Computed values

compound & space group & system & lab value & functional & remark & atomic volume [Å³/atom] \\
\hline
Ni$_2$AuZn intermetallic & I4/mmm, #139 & (001) biaxial strain, ε = -0.75% & - & r2SCAN & - & 12.8 \\
MoS$_2$Se$_2$Sn & Pm, #6 & P = 4 GPa & - & r2SCAN+rVV10 & - & 20.8 \\
lanthanum tin lead oxide La$_4$SnPbO$_{10}$ & P2/m, #10 & uniaxial [010] strain of +4.5% & - & r2SCAN+rVV10 & - & 13.9 \\
MgSnO3 & Cmcm & - & - & rigid-ion Morse (force field) & - & 11.0 \\
BaTiBi2 & Cmcm & - & - & r2SCAN & - & 33.9 \\
calcium nickel nitride CaNiN & P4$_2$/mmc, #131 & - & volume = 14.98 Å³/atom (diffraction) & LDA & - & 13.9 \\
NbTi2O6 & P42/mnm & - & - & r2SCAN & - & 10.9 \\
Cu2CdSiS4 & Pmn21 & - & volume = 19.24 Å³/atom (diffraction) & PBEsol & - & 18.7 \\
Ge$_3$Te$_4$ & R$\bar{3}$m, #166 & P = 4 GPa & - & r2SCAN+rVV10 & - & 25.3 \\
CaIr$_2$In$_2$ intermetallic & I4/mmm, #139 & - & - & PBEsol & - & 21.2 \\
GeMnO$_3$ ilmenite & - & - & GeMnO3 (Pbca): volume = 12.07 Å³/atom (diffraction) & rigid-ion Morse (force field) & - & 10.5 \\
Pd$_7$Sn$_3$ intermetallic & C2/m, #12 & (001) biaxial strain, ε = +1% & - & HSE06 & - & 16.6 \\
Ag4CuCl5 & R3m & +0.8% biaxial strain in the (0001) plane & - & HSE06 & - & 26.0 \\
Br$_2$HfI$_4$In$_2$ & C2/m, #12 & (100) biaxial strain, ε = +3% & - & MACE-MPA-0 (machine-learned potential) & doubtful: it relaxed to a cell whose proportions differ from the given one's by over 8% & 44.8 \\
ClFeO & P2/c, #13 & - & ClFeO (Pmmn): volume = 16.47 Å³/atom (diffraction) & r2SCAN+rVV10 & - & 16.1 \\
YPdGa intermetallic & P$\bar{6}$2m, #189 & - & - & PET-MAD-S 1.6 (machine-learned potential) & - & 19.6 \\